Calculated properties

With rSCAN, we obtain for rhombohedral Co3 Fe3 Ge3 Li1 Si1 (R3m) a net magnetization of 0.7 μB/atom. With PBE, we obtain for a sheet of 3R-MoSe2 (R3m) (4 layers) a computed band gap E_g of 1.0 eV. Measurements on MoSe2 (3-layer polytype, R3m) find an optical gap of 1.4 eV (nanostructure, 2 layers, 4 K, photoluminescence).